Simulation summary

compound, space group, system, method, remark, result, expt.
chalcopyrite silver gallium telluride, -, -, "r2SCAN+rVV10, averaged at 300 K", -, avg. m_h* 0.39 m0, -
trigonal Ti2VC3, P-3m1, -, "r2SCAN, quasi-harmonic to first order", -, average linear CTE at 300 K (r2SCAN) 6.6 ×10⁻⁶ K⁻¹; r²SCAN mean coefficient of linear thermal expansion (CLTE) between 300 and 1000 K 8.2 ×10⁻⁶ K⁻¹; r2SCAN-calculated mean Grüneisen constant at 300 K 1.82; r2SCAN thermal pressure coefficient at 300 K 5.42 MPa/K, -
tetragonal MgV2O4, I4_1/a, -, r2SCAN+U, -, calculated bandgap energy 1.42 eV, -
orthorhombic PdCr2O6, Pnnm, -, r2SCAN, -, largest site-resolved magnetic moment 1.66 μB; saturation magnetisation μ_0M_s 0.00 T; energy of the lowest non-ferromagnetic order relative to the ferromagnetic state -15 meV per magnetic atom, -
O3-NaVO2(10-14), -, -, r2SCAN, -, ionization energy 2.59 eV, -
RhGe, Pnma, -, r2SCAN, -, crystallographic density D_x 9.65 g/cm^3; decomposition energy ΔE_d (compound minus competing phases) -58 meV atom⁻¹; cohesive energy (E_coh) 5.22 eV/atom; electronic DOS g(E_F) 0.46 per eV per atom, "density 9.7 g/cm³ (experimental, not X-ray)"
monoclinic ZnRuO4, P2_1/c, -, r2SCAN, -, K_0 149 GPa, -
monoclinic WIn31Sn16S16, P2, -, r2SCAN+rVV10, the magnetic order is undecided, largest site-resolved magnetic moment 1.48 μB; saturation magnetisation μ_0M_s 0.02 T; absolute value of the spin polarization at E_F 76 %; energy of the lowest non-ferromagnetic order relative to the ferromagnetic state 0.0 meV per magnetic atom, -
orthorhombic CuPtSbS2(100), Pnma, -, r2SCAN+rVV10, -, surface energy per unit area 0.62 J/m2, -
spinel magnesium gallate, -, -, HSE06, -, calculated bandgap energy 5.17 eV, -
monoclinic Mn2Te3O8(110), C2/c, -, r2SCAN+rVV10, -, surface energy per unit area 0.53 J/m2, -
tetragonal Zr2TaGe2(211), P4/mbm, -, r2SCAN, -, WF 4.01 eV, -
monoclinic Na7Sr8Mn8SnH48, Cm, -, r2SCAN, -, crystallographic density D_x 3.04 g/cm^3; decomposition energy ΔE_d (compound minus competing phases) 13 meV atom⁻¹; cohesive energy (E_coh) 2.59 eV/atom, -
laitakarite (Bi4Se3), R-3m, -, r2SCAN+D4, -, G-modulus 19 GPa; modulus of elasticity 47 GPa, -
triclinic BGGS (BaGa2GeS6), P1, -, HSE06, -, calculated bandgap energy 3.77 eV, "BaGa2GeS6 (alloy, R3): band gap 3.23 eV"
orthorhombic Y6SbSe4, Cmcm, -, r2SCAN+rVV10, -, crystal elongation from the Wulff construction 1.17; Wulff shape flatness 1; area fraction of the dominant facet family in the Wulff shape 49 %; weighted surface energy γ̄ (Wulff shape) 0.92 J/m2; 5 nm particle formation energy -1.559 eV/atom; equilibrium morphology sphericity 0.89, -
cubic Mg6MnO8(210), Fm-3m, -, r2SCAN, -, surface energy per unit area 1.86 J/m2, -
monoclinic ZrNi15Sb4, P2/c, -, r2SCAN, -, calculated bandgap energy 0.00 eV, -
orthorhombic Zn3WN4, Pmn2_1, -, r2SCAN+rVV10, no self-trapped carrier was found, self-trapped hole (STH) binding energy 0.00 eV, -
antifluorite dimagnesium carbide, -, palladium at an interstitial site, "r2SCAN, against HSE06's band edges", -, donor ionization energy 0.52 eV; deepest defect level measured from the nearest band edge 0.59 eV, -
orthorhombic MoRu3P2(120), Pmc2_1, -, r2SCAN, -, surface energy per unit area 2.37 J/m2, -
alpha-LiAlO2, R-3m, -, r2SCAN+rVV10, -, electron effective mass 0.54 m0, -
beta-In2Se3, R-3m, -, rev-vdW-DF2, -, ΔE_f -0.48 eV/atom, In2Se3 (phase not stated): formation enthalpy -82 kcal/mol (298 K)
tetragonal Mg8ZrSn7As16, I-4, -, HSEsol, -, average volume per atom 27.1 Å^3/atom, -
hexagonal TiReSi, P-62m, -, r2SCAN, -, G-modulus 143 GPa; modulus of elasticity 358 GPa, -
monoclinic In6Se7(001), P2_1/m, -, r2SCAN+rVV10, -, surface energy per unit area 0.34 J/m2, -
tetragonal Fe5Ir4(301), I4/mmm, -, r2SCAN, -, adsorption energy of the undissociated H2O molecule with the r²SCAN meta-GGA -0.59 eV, -
rhombohedral In6Al7, R-3m, -, r2SCAN, -, G-modulus 11 GPa; modulus of elasticity 32 GPa, -
Zr2PbN, P63/mmc, -, r2SCAN, -, crystallographic density D_x 9.36 g/cm^3; decomposition energy ΔE_d (compound minus competing phases) 44 meV atom⁻¹; cohesive energy (E_coh) 5.85 eV/atom; electronic DOS g(E_F) 0.46 per eV per atom, -
triclinic Pb2AuI7(013), P-1, -, r2SCAN+rVV10, -, surface energy per unit area 0.28 J/m2, -
monoclinic Ti2VO5, C2/c, -, "a learned potential, on slabs that it relaxed and DFT didn't", -, "mean surface energy γ of the equilibrium morphology (slabs relaxed by ML force field, not by DFT) 1.57 J/m2; Wulff area fraction of the main facet family from slabs relaxed with a machine-learning potential but not with DFT 17 %; Wulff shape flatness (MLIP-relaxed slabs, no DFT relaxation) 1.069; elongation of the Wulff construction from slabs optimized with a machine learning interatomic potential but not with DFT 1.06; sphericity of the equilibrium crystal shape from slabs relaxed with a machine-learning potential rather than DFT 0.95", -
monoclinic Sn7MoO16, C2, -, PBEsol, -, G-modulus 79 GPa; modulus of elasticity 206 GPa, -